| compound | space group | case | functional | remark | volume per atom [Å³/atom] | measured |
|---|---|---|---|---|---|---|
| La2ZrO2 | I4/mmm | - | hybrid DFT (HSE06) | - | 26.2 | - |
| GeNiRuSi | P2_1 | - | WC | - | 12.8 | - |
| C2H6Cd | P21/c | at 2 GPa | HSE06+D3(BJ) | - | 8.9 | C2H6Cd (P21/c) at ambient pressure: volume = 11.16 Å³/atom (150 K, diffraction) |
| NaO6Ra2Re | Fm-3m | - | DFT (r2SCAN) | - | 15.0 | - |
| FeNi2O6Rh | R3 | R3 ordered phase, 75% dissimilar pairs | SevenNet-0 (machine-learned potential) | - | 10.5 | - |
| CoGeO3 | Cmcm | - | DFT (r2SCAN) | not the ground state | 9.4 | CoGeO3 (C2/c): volume = 11.11 Å³/atom (diffraction) |
| PtRh3Al4 | Im-3m | - | OFR2 | - | 13.4 | - |
| Cd3Mg3S4Se2 | C2/m | - | DFT (r2SCAN) | - | 19.9 | - |
| Cu2O10P2U | C2/m | under biaxial strain of +1% in the (010) plane | SevenNet-0 (machine-learned potential) | - | 13.8 | - |
| F3Kr | P2_1/c | under 0.5 GPa pressure | r2SCAN+D3(BJ) | - | 15.7 | - |
| Sr2V3O8 | C2/m | - | MACE-MPA-0 (machine-learned potential) | - | 13.7 | - |
| C2Br6Zn | P21/c | at 2 GPa | DFT (LDA) | - | 23.7 | - |